First-principles data

N_O (site 3 of 8) in VTi₃O₈ (Pm) (1 in 16) was studied in GGA-PBE, where its length of lattice vector a equals 5.866 Å, its lattice parameter b equals 3.703 Å, its c lattice constant equals 9.180 Å, its average distance from the impurity site to the 2 nearest atoms equals 1.798 Å and its relative variation of the volume per atom equals -0.855 %.
Within GGA-PBEsol, In_Al (11-fold site) in Al₂Ta₃Sc₃N₂ (Amm2) (1 in 6) is found to have a length of lattice vector a of 8.648 Å, a lattice parameter b of 3.244 Å, a c lattice constant of 11.05 Å, an average distance from the impurity site to the 11 nearest atoms of 2.990 Å and a relative variation of the volume per atom of 0.886 %.
Within GGA-PBE, Ge_Al in wurtzite aluminum antimonide (P6₃mc) (5.56% Ge) is found to have a length of lattice vector a of 4.405 Å, a c lattice constant of 7.230 Å, an average distance from the impurity site to the 4 nearest atoms of 2.759 Å and a relative variation of the volume per atom of 0.427 %.
S_N (site 5 of 6) in AlBN₂ (Cm) (1 in 18) was studied in rev-vdW-DF2, where its length of lattice vector a equals 11.53 Å, its lattice parameter b equals 2.756 Å, its c lattice constant equals 7.743 Å, its average distance from the dopant atom to the nearest neighboring atom equals 1.794 Å and its relative variation of the volume per atom equals 5.237 %.
Within GGA-PBEsol, Ni₂TiBe (P4/mmm) is found to have a length of lattice vector a of 2.596 Å and a c lattice constant of 6.345 Å.
Sc5Si3 (P63/mcm) was studied in r²SCAN, where its length of lattice vector a equals 7.896 Å and its c lattice constant equals 5.840 Å. Measurements on Sc5Si3 (P63/mcm) find a = 7.861, c = 5.812 Å (cell quoted from ICSD entry 23932).
Br_Se (site 5 of 6) in TiZrHfSe₆ (P3m1) (4.17% Br) was studied in PBE+D3(BJ), where its length of lattice vector a equals 3.643 Å, its c lattice constant equals 18.04 Å, its average distance from the impurity site to the 3 nearest atoms equals 2.757 Å and its relative variation of the volume per atom equals 0.371 %.
As substituting for Te (site 2 of 4) in Pt4SSe3Te4 (P3m1) (8.33% As) was studied in PBE+D3(BJ), where its length of lattice vector a equals 3.883 Å, its c lattice constant equals 19.45 Å, its average distance from the impurity site to the 3 nearest atoms equals 2.535 Å and its relative variation of the volume per atom equals -0.938 %.
As_Te (site 1 of 4) in BiSbSeTe₂ (Cm) (1 in 12) was studied in PBE+D3(BJ), where its length of lattice vector a equals 7.309 Å, its lattice parameter b equals 4.209 Å, its c lattice constant equals 19.73 Å, its average distance from the impurity site to the 3 nearest atoms equals 2.764 Å and its relative variation of the volume per atom equals -1.821 %.
Ga_Zn in C15 Zn₂Mg (Fd3̄m) (1 in 16) was studied in GGA-PBE, where its length of lattice vector a equals 7.403 Å, its average distance from the impurity site to the 6 nearest atoms equals 2.647 Å and its relative variation of the volume per atom equals 0.747 %.
Within GGA-PBE, a (100) slab of Al₃Ag (about 10 Å thick ({111} on the underlying cubic axes)) is found to have a length of lattice vector a of 4.828 Å, a lattice parameter b of 5.871 Å, a mean NN distance of 2.787 Å and a thickness d from the bottommost to the topmost atom of 7.221 Å.
TiIrO4 (Cmmm) was studied in GGA-PBE, where its length of lattice vector a equals 6.483 Å, its lattice parameter b equals 6.532 Å and its c lattice constant equals 3.092 Å.
Within GGA-PBE, Ge_Si (next to 4 Si and 4 Ti) in C49-titanium disilicide (25% Ge) is found to have a length of lattice vector a of 3.587 Å, a lattice parameter b of 13.76 Å, a c lattice constant of 3.615 Å, an average distance from the impurity site to the 8 nearest atoms of 2.632 Å and a relative variation of the volume per atom of 3.621 %.
Within GGA-PBEsol, Mn substituting for Cu (next to 1 Au, 1 Cu and 6 Sn) in AuCu3Sn4 (P-3m1) (1 in 12) is found to have a length of lattice vector a of 4.170 Å, a c lattice constant of 10.26 Å, an average distance from the impurity site to the 8 nearest atoms of 2.663 Å and a relative variation of the volume per atom of 0.026 %.
Within GGA-PBE, Cd6S5Se (P3m1) is found to have a length of lattice vector a of 4.230 Å and a c lattice constant of 20.68 Å.
barium aluminum tantalate (P4/mmm) was studied in DFT-LDA, where its length of lattice vector a equals 3.976 Å and its c lattice constant equals 7.935 Å.